Computed values

At the DFT-PBEsol level, PTi2 in P-62m shows a cell volume per atom of 14 Å^3/atom.
At the rev-vdW-DF2 level, Ge4S2SeTe in Pm (remark: doubtful) shows an average electron effective mass of 0.44 m₀.
At the HSE03 level, ScGa2AlN4 in Pm shows a theoretical band gap of 3.6 eV.
According to DFT-PBEsol, Mn2FePd9 in P4/mmm (remark: doubtful) has a density of states within about 0.4 eV of the Fermi energy of 0.851 states/eV per atom and a DOS spin polarization near E_F of -11.69 %.
According to PBE+D3(BJ), 2H-TaS2 in P63/mmc has a cell volume per atom of 19 Å^3/atom. As measured, it has a volume of 19.18 Å³/atom (diffraction).
According to DFT-PBE, ordered Sc0.5In0.5N in R-3m has a K_0 of 179 GPa.
According to DFT-PBEsol, Cu2InO4Sc in P-3m1 (with the lattice vectors of Cu2InAlO4) has a lowest Γ-point phonon frequency excluding acoustic modes (imaginary reported as negative) of 26.39 cm^-1.
At the SCAN level, ordered Sc0.5Ga0.5N in P3m1 (+4.5% (11-20) biaxial strain) shows a theoretical band gap of 2.2 eV.
According to DFT-PBEsol, Cu3Au-type Pt3Sc has a stiffness matrix element C44 of 134.8 GPa, a Hill-averaged Poisson ratio of 0.294, an isotropic aggregate V_P of 4.701 km s⁻¹, a polycrystalline shear wave velocity of 2.537 km s⁻¹ and a Debye temperature Θ_D from the average sound velocity of 338.7 K.
According to DFT-PBE, Pb2AlNbO6 in P4/mmm (-1% biaxial strain in the (001) plane) has a perpendicular strain ε_⊥ along the (001) normal of 0.900 %.
At the DFT (r2SCAN) level, ordered RbTa0.5Nb0.5O3 in Pmm2 (pressure: 5 GPa) shows a cell volume per atom of 13 Å^3/atom.
According to DFT-PBEsol, lithium indate in P4_12_12 has a cell volume per atom of 13 Å^3/atom.
At the MACE-MPA-0 (machine-learned potential) level, FeAs in P63/mmc (remark: not the ground state) shows a cell volume per atom of 14 Å^3/atom. Measurements on FeAs (Pnma) find a volume of 13.82 Å³/atom (diffraction).
According to RPBE, Heusler Ag2LiSn has a cell volume per atom of 19 Å^3/atom. In the lab, it shows a volume of 17.90 Å³/atom (293 K, diffraction).
According to DFT-PBE, Ba2O3Sr in P-3m1 (pressure: 1 GPa) (remark: without LO-TO splitting) has a highest optical phonon frequency at Γ of 398 cm^-1.
According to PBE+U, CCo3Gd3 in Fd-3m has a unit-cell edge length a of 12.69 angstrom.
At the MACE-MPA-0 (machine-learned potential) level, AgCu2In in P3m1 (remark: without LO-TO splitting) shows a highest optical phonon frequency at Γ of 206 cm^-1.
According to DFT (r2SCAN), Br3CsCu2 in Cmcm (uniaxial strain ∥ [010]: -0.5%) has an average electron effective mass of 0.35 m₀.
At the MACE-MPA-0 (machine-learned potential) level, LaScO3 in P3m1 shows a stiffness matrix element C11 of 152.1 GPa, a stiffness matrix element C12 of 132.8 GPa, a stiffness matrix element C13 of 62.02 GPa, a stiffness matrix element C33 of 117.5 GPa and a stiffness matrix element C44 of 45.19 GPa.
At the PET-MAD-S 1.6 (machine-learned potential) level, CaF2-type cobalt disilicide shows an arithmetic mean of the Voigt and Reuss shear moduli of 62.19 GPa, a Young's modulus E in the Hill approximation of 165.7 GPa, a stiffness matrix element C11 of 219.8 GPa, a stiffness matrix element C12 of 137.4 GPa and a stiffness matrix element C44 of 81.97 GPa. Experimentally, it has a Young's modulus of 160 GPa, a C11 of 225 GPa (single crystal, 298 K, ultrasonic), a C12 of 138 GPa (single crystal, 298 K, ultrasonic) and a C44 of 84 GPa (single crystal, 298 K, ultrasonic).
At the DFT-PBEsol level, an ultrathin sheet of HfNbSe4 shows a mean nearest-neighbour distance of 2.608 angstrom, a thickness t measured between outermost atomic centres of 3.268 angstrom, a unit-cell edge length a of 3.548 angstrom, a b lattice parameter of 6.174 angstrom and an avg. NN distance at the Nb site (6 neighbors) of 2.603 angstrom.
At the HSE06@PBE level, ordered Na0.25Li1.75O in Cm shows a theoretical lowest direct band-gap energy E_dir of 6.039 eV.
At the DFT-PBE level, Si2GeSn in P-4m2 (+0.75% biaxial strain in the (001) plane) shows a total energy per atom referenced to zero strain of 0.920 meV/atom and an average in-plane normal stress (+ tensile, − compressive) of 0.847 GPa.
According to DFT-PBE, CdFeMg6O8 in P4/mmm (-0.5% (001) biaxial strain) has a perpendicular strain ε_⊥ along the (001) normal of 0.460 %.